## Ba₃Lu₄O₉ (#146), +1.5% shear, axes [1-100] and [0001]
vdW-DF2 results
theoretical direct band gap: 3.460 eV
measured: unstrained Ba3Lu4O9 (R3): band gap = 5.64 eV (powder, diffuse reflectance)